compound, space group, case, method, mean atomic volume [Å3/atom], lab value
magnetite (Fe₃O₄), Fd3̄m, -, PET-OMat-S (machine-learned potential), 11.2, volume = 10.50 Å³/atom (diffraction)
CsCl-type CsBr, -, -, DFT-LDA, 35.3, -
tetragonal ordered Ga₀.₈Al₀.₂N, I4̄m2, +0.75% (100) biaxial strain, DFT (PBEsol), 11.4, -
3C-SiC, F-43m, -, DFT-LDA, 10.3, volume = 10.35 Å³/atom (diffraction)
B1 TaC, -, external pressure of 3 GPa, revTPSS, 10.9, TaC (Fm-3m) at ambient pressure: volume = 11.04 Å³/atom (diffraction)
CaCu5-type LaCo₅, -, -1% strain applied along the [11̄00] axis, PET-OMat-S (machine-learned potential), 14.4, unstrained LaCo5 (P6/mmm): volume = 14.96 Å³/atom (diffraction)
cubic Laves phase SrPd₂, Fd3̄m, -, revPBE, 21.4, volume = 19.77 Å³/atom (diffraction)
wurtzite MgTe, P6₃mc, -, DFT (r2SCAN), 33.7, volume = 32.42 Å³/atom (diffraction)
rhombohedral SnSi₆C₇, R3m, +1.2% strain applied along the [0001] axis, PET-MAD-S 1.6+D3(BJ) (machine-learned potential), 11.1, -
omega-Ta, P6/mmm, -, DFT (PBE), 18.6, "Ta (P-421m): volume = 18.44 Å³/atom (295 K, diffraction)"
orthorhombic WTiO₄, Cmmm, -1.5% (001) biaxial strain, DFT (PBE), 10.9, -
cubic RuPb₂TaO₆, Fm3̄m, -2% (111) biaxial strain, PET-OMat-S (machine-learned potential), 12.9, -
trigonal Zn₃S₂Se, P3m1, "P3m1 ordering, 17% unlike pairs", PBEsol+D3(BJ), 19.7, -
monoclinic PtNiGeSi, P2₁/m, -, DFT (PBEsol), 14.1, -
monoclinic ordered Sc₀.₈₇₅Al₀.₁₂₅N, C2/m, -, MACE-MPA-0 (machine-learned potential), 11.2, -
RbOH, P21/m, +0.75% biaxial strain in the (010) plane, DFT-LDA, 15.1, -
orthorhombic TaW, Amm2, -, EAM (force field), 16.8, -
orthorhombic ordered Sn₀.₄Si₀.₁Ge₀.₅, Imm2, +1.5% (001) biaxial strain, DFT (PBE), 28.9, -
tetragonal Sr₂FeVO₆, P4/mmm, -, DFT (PBEsol), 11.0, -
In6P5As, C222, -0.8% biaxial strain in the (001) plane, PET-MAD-S 1.6 (machine-learned potential), 26.0, -
trigonal HfTi₂N₃, P3̄m1, -, SCAN, 10.1, -
monoclinic ordered In₀.₄Ga₀.₆N, C2, -1% strain applied along the [010] axis, DFT (PBEsol), 12.8, -
rutile TiO2, P42/mnm, +1.2% biaxial strain in the (001) plane, GFN1-xTB (tight binding), 9.4, unstrained TiO2 (P42/mnm): volume = 10.41 Å³/atom (diffraction)
hexagonal W₂MoC₃, P6̄m2, +2% strain applied along the [112̄0] axis, DFT (r2SCAN), 10.6, -